r²SCAN gives monoclinic BiTl₅Te₄ (space group C2/m, monoclinic) a theoretical electronic band gap of 0.59 eV.

r²SCAN gives rhombohedral Ru₃MnCu₃CaO₁₂ (space group R-3, rhombohedral) a total magnetic moment per atom of 0.30 μB/atom.

r²SCAN gives monoclinic Ta₃Bi₇O₁₈ (space group C2/m, monoclinic) a formation energy of -2.02 eV per atom.

r²SCAN gives Ag4Cd8Pb (space group I4/mmm) a G of 22 GPa and a Young's modulus E of 59 GPa.

RPBE predicts that orthorhombic Ga₈Pt₂Co₃ (space group Cmmm, orthorhombic) (remark: on (110)) has a DFT-RPBE potential of zero charge (pzc) of -0.37 V and an areal double-layer capacitance Cdl from DFT-RPBE of 15.7 μF/cm².

r²SCAN+rVV10 predicts that the (010) surface of ScGe3 (space group Cmcm) has a surface energy of 1.26 J m-2.

r²SCAN+rVV10 gives cubic boron arsenide (space group F-43m, cubic) a G of 138 GPa and a Young's modulus E of 313 GPa. In experiments on BAs (F-43m), the shear modulus is 128 GPa (zincblende, single crystal, averaged) and the Young's modulus is 388 GPa (cubic, single crystal).

r²SCAN predicts that hexagonal Cd₂Ag₃Ba(21-32) surface (space group P6/mmm, hexagonal) has a work function φ of 3.22 eV.

HSE06+D3 predicts that tetragonal ordered Hg₀.₂Cd₀.₈S (space group I-4, tetragonal) has a formation energy of -0.64 eV per atom.

r²SCAN gives FeSi-type ZrSb(100) surface a surface energy of 1.08 J m-2.

B3LYP predicts that rhombohedral Ga₃₁ScO₄₈ (space group R3, rhombohedral) has a mean atomic volume of 9.9 Å^3/atom.

HSE06 gives langasite-type SnGa₅La₃O₁₄ a minimum vertical separation between the two lowest conduction bands near the CBM (HSE06, up to 5 eV) of 1.52 eV.

r²SCAN+rVV10 gives triclinic RhIn₂₄As₇Se₄₈ (space group P1, triclinic) a G of 9 GPa and a Young's modulus E of 25 GPa.

r²SCAN+rVV10 gives hexagonal ZnGdSi (space group P-6m2, hexagonal) a formation energy of -0.70 eV per atom.

r²SCAN predicts that TbPd2Sn (space group Fm-3m) has a formation energy of -0.90 eV per atom.

r²SCAN+rVV10 gives orthorhombic Sr₂F₅ (space group Ibam, orthorhombic) (remark: the magnetic order is undecided) a total magnetic moment per atom of 0.14 μB/atom.

r²SCAN+rVV10 predicts that the (001) surface of scheelite-type BaMoO4 (space group I41/a) has an EA (semi-local DFT) of 2.80 eV and a semilocal ionisation potential IP = E_vac − EV of 7.27 eV.

r²SCAN gives monoclinic In₅Cu₂Ti₄ (space group P2/m, monoclinic) a G of 62 GPa and a Young's modulus E of 153 GPa.

HSE06 gives monoclinic Zn₂Ba₂ClF₇ (space group P2₁/m, monoclinic) a theoretical minimum direct band gap of 6.23 eV, a theoretical SOC-corrected band gap of 6.19 eV, a mass density of 4.93 g/cc and an E_compound − E_competing phases of 2 meV/atom.

the study of a defect in HSE06 (with r²SCAN's lattice and size correction) predicts that an As substitutional on Sn (As_Sn) in tetragonal SnCd₂SiP₄ (space group I-4, tetragonal) has a HSE06 donor charge transition level below the conduction band minimum of 0.66 eV, an acceptor transition level of the defect above the valence band maximum (HSE06) of 1.62 eV and a deepest defect transition level measured from the nearer of the VBM and CBM (HSE06) of 0.66 eV.

r²SCAN predicts that orthorhombic Pt₂Hf (space group Cmcm, orthorhombic) has a bulk modulus B of 216 GPa.

r²SCAN predicts that CaPd5Te (space group P4/mmm) has a theoretical electronic band gap of 0.00 eV.

PBEsol gives cubic ZnPt₆Sb (space group Fm-3m, cubic) a G of 66 GPa and a Young's modulus E of 180 GPa.

r²SCAN+rVV10 predicts that orthorhombic Ni₂Sc₃Si₃ (space group Cmcm, orthorhombic) has a formation energy of -0.91 eV per atom.

r²SCAN gives triclinic calcium carbonate (space group P-1, triclinic) a mean atomic volume of 12.0 Å^3/atom. Experimentally, CaCO3 (P-1) has a volume of 12.03 Å³/atom (295 K, diffraction).

r²SCAN predicts that monoclinic MgBa₂O₃ (space group C2/c, monoclinic) has an elongation of the equilibrium crystal shape of 1.077, a flatness of the minimum-surface-energy crystal shape of 1.13, a proportion of the equilibrium particle surface occupied by the dominant facet type of 25 %, an area-averaged γ of the equilibrium crystal shape (ECS) of 0.74 J m-2, a formation energy of a 5 nm nanoparticle of -2.694 eV per atom and a Wulff crystal sphericity of 0.92.

r²SCAN gives LaMgGa (space group P-62m) a mean atomic volume of 25.6 Å^3/atom. Experiment gives LaMgGa (P-62m) a volume of 25.56 Å³/atom (diffraction).

G₀W₀@r²SCAN gives chalcopyrite magnesium silicon phosphide (space group I-42d, tetragonal) (start: r²SCAN) a minimum direct G0W0 band gap (r2SCAN starting point) of 2.31 eV and a difference between the direct and fundamental band gaps (G0W0 from r2SCAN) of 0.00 eV. In experiments on it, the band gap is 2.34 eV (chalcopyrite, UV-vis-NIR transmittance).

r²SCAN predicts that double perovskite barium magnesium tungstate (space group Fm-3m, cubic) has a high-frequency dielectric constant ε∞ (r2SCAN) of 4.23.

r²SCAN predicts that B2 ruthenium aluminide(100) surface (space group Pm-3m, cubic) has a surface energy of 2.80 J m-2.

HSE06 gives orthorhombic Bi₂SnAu₃ (space group Cmcm, orthorhombic) a theoretical electronic band gap of 0.00 eV.

r²SCAN gives the (021) surface of ZrTi2S (space group Cmcm) a surface energy of 1.83 J m-2.